DFT-PBEsol run on PbHfO3 in P21/m, (010) surface, 10.3 Å film finished: surface energy = 0.81 J/m²
DFT-r2SCAN run on Pt2SeS in P4/mmm finished: density of states within about 0.4 eV of the Fermi level = 0.468 states/eV per atom, shear modulus (Hill average) = 39.54 GPa, Young's modulus (Hill average) = 109.3 GPa, energy of mixing from PtS and PtSe in the Fm-3m structure = 32.45 meV/atom, Poisson's ratio (Hill average) = 0.382, longitudinal speed of sound in a polycrystal = 4.116 km/s
DFT-r2SCAN run on Na2TaVSe4 in P-6m2, (11-20) surface, 8.6 Å film finished: work function = 4.30 eV
DFT-HSE06 run on Cs2PdCl4 in P4/mmm, Rb substituting for Cs, 8.33% Rb finished: computed widest gap near the Fermi level = 3.420 eV, computed gap between filled and empty levels = 3.420 eV
SCAN+rVV10 run on AgCu₂Al₅ in Cm, neutral Al vacancy (next to 8 Al and 5 Cu), 24-atom simulation cell finished: density of states within about 0.4 eV of the Fermi level = 0.321 states/eV per atom
DFT (LDA) run on AlB2-type CrB2 in P6/mmm finished: computed band gap = 0.00 eV; vs expt.: band gap 0 eV (a metal, no gap)
DFT-PBEsol run on Ba₂Pt₆SiAs in R3̄m finished: density of states within about 0.2 eV of the Fermi level = 0.409 states/eV per atom, shear modulus (Hill average) = 34.13 GPa, Young's modulus (Hill average) = 93.96 GPa, elastic constant C11 = 194.2 GPa, elastic constant C12 = 101.3 GPa, elastic constant C13 = 94.97 GPa
r2SCAN+SOC run on CaPdRhGe₂ in I4̄m2, neutral Ge vacancy, 25-atom simulation cell, with respect to the elemental phases (remark: doubtful: it includes the strain energy of another functional's geometry) finished: formation energy = 2.06 eV
DFT-r2SCAN run on Ti5Al2C3 in R-3m, In substituting for Al, 25% In finished: density of states within about 0.4 eV of the Fermi level = 0.324 states/eV per atom
DFT-PBEsol run on Fr₂CuF₅ in P4/mmm, neutral F vacancy (5-fold site), 32-atom simulation cell (remark: doubtful: the cell isn't fully relaxed) finished: density of states within about 0.4 eV of the Fermi level = 0.272 states/eV per atom, spin polarisation near the Fermi level = 51.97 %, net spin moment of the cell = 3.002 μB, largest spin moment on one atom = 0.825 μB
DFT-r2SCAN run on Ti₁₂AgZn₃ in P4/mmm, neutral Zn vacancy (site 2 of 2), 32-atom simulation cell finished: density of states within about 0.4 eV of the Fermi level = 1.339 states/eV per atom
HSE06+D3(BJ) run on ordered Hf₀.₅Zr₀.₂₅Ti₀.₂₅Se₂ in P1, neutral Se vacancy (site 8 of 8), 24-atom simulation cell finished: computed widest gap near the Fermi level = 0.456 eV, computed gap between filled and empty levels = 0.021 eV
DFT-HSE06 run on Ta₅CN₄ in P6̄m2 finished: elastic constant C33 = 902.0 GPa, elastic constant C44 = 230.6 GPa, Poisson's ratio (Hill average) = 0.207
r2SCAN+rVV10 run on CoGa₄Al in I4/mcm, neutral Ga vacancy, 24-atom simulation cell, with respect to the elemental phases finished: formation energy = 0.72 eV
DFT-HSE06 run on Y₅AuTe₄, (001) slab, ~9 Å thick, indexed on the ordered crystal's axes finished: work function = 3.08 eV
DFT-HSE06 run on Pt₂ZnSi₂ in C2/m finished: density of states within about 0.2 eV of the Fermi level = 0.217 states/eV per atom